Computed values

RuV2B2 (Cmmm) was studied in DFT (r2SCAN), where its V/N equals 9.9 A^3/atom. Cs2HgMnF6 (Fm-3m) was studied in r²SCAN+U, where its V/N equals 17.6 A^3/atom. When LiBO2 (P21/c) is measured, the volume is 9.26 Å³/atom (diffraction). Within r²SCAN0, LiBO2 (I-42d) is found to have a V/N of 7.0 A^3/atom. Within r²SCAN+D4, SOCl2 (C2) is found to have a V/N of 23.9 A^3/atom. As measured, PbI2 (R-3m) has a volume of 41.84 Å³/atom (diffraction). PbI2 (Pa-3) was studied in r²SCAN+rVV10, where its V/N equals 41.1 A^3/atom. Al2Zn3Te6 (P31m) was studied in HSEsol, where its V/N equals 29.6 A^3/atom. As measured, AlO2H (Pmn21) has a volume of 7.05 Å³/atom (diffraction). Within PBE+D3, AlO2H (Pmn21) is found to have a V/N of 7.1 A^3/atom. Experimentally, MgSO4 (Cmcm) has a volume of 11.03 Å³/atom (300 K, diffraction). Within r²SCAN+rVV10, α-MgSO4 is found to have a V/N of 10.8 A^3/atom.